First-principles data

* triclinic Rb2Fe(SO4)F2 (P-1): r²SCAN+U calculated minimum direct energy gap 3.33 eV
* cubic As2O3 (arsenious oxide) (F-43m): r²SCAN+D4 atomic volume 11.6 Å^3/atom [measured: As2O3 (P21/c): volume = 16.56 Å³/atom (diffraction)]
* orthorhombic AcAuTe (Pnma): HSE calculated bandgap 0.65 eV
* tetragonal TcMnSn4 (I422): r²SCAN total magnetic moment per atom 0.57 Bohr magnetons per atom